crystal, space group, functional, atomic volume [Å³/atom], experimental value
hexagonal Nb3S4, P63/m, r2SCAN, 19.5, -
orthorhombic Ag2MnSiSe4, Pmn21, HSE06, 25.2, -
hexagonal Mg8ZnN6, P63/mcm, r2SCAN, 12.4, -
hexagonal vanadium digermanide, P6222, r2SCAN, 14.5, -
orthorhombic TlAgTe, Pnma, HSE06, 28.7, volume = 27.44 Å³/atom (diffraction)
rhombohedral ordered PbTe0.5S0.5, R-3m, r2SCAN+rVV10, 30.0, -
orthorhombic Zr8Bi, Cmcm, r2SCAN, 23.4, -
triclinic Bi3SbO7, P-1, r2SCAN+rVV10, 14.8, volume = 14.88 Å³/atom (diffraction)
monoclinic Zn4Si2O7(OH)2, Cm, r2SCAN, 13.2, -
rhombohedral Ca3YNi8, R3m, r2SCAN, 15.0, -
TaNiAs, Pnma, r2SCAN+rVV10, 13.9, -
beta-Nb2N, P-31m, r2SCAN, 13.5, -
monoclinic Co4Al5Si, C2/m, r2SCAN, 13.0, -
Li9V5Si2O16, P-1, r2SCAN+U, 8.5, -
BeB2C2, Pmmn, rev-vdW-DF2, 7.8, -
Ca2YSe3, P-3m1, r2SCAN, 25.1, -
orthorhombic ZrTi2S, Cmc21, r2SCAN, 16.7, -
hexagonal Sc2Os3Ir, P63/mmc, r2SCAN, 16.5, -
Ir9In5B4, P-62m, r2SCAN, 15.6, -
tetragonal ordered CdTe0.25Se0.25S0.5, I-4, r2SCAN+rVV10, 28.0, -
orthorhombic KScSiO4, Pnma, r2SCAN, 13.0, -
lanarkite-type dilead molybdate, -, r2SCAN, 17.5, volume = 16.98 Å³/atom (diffraction)
monoclinic CdIn4Sb4S, Cm, r2SCAN+rVV10, 32.6, -
cubic PrOs2, Fd-3m, PBEsol, 18.6, volume = 18.75 Å³/atom (diffraction)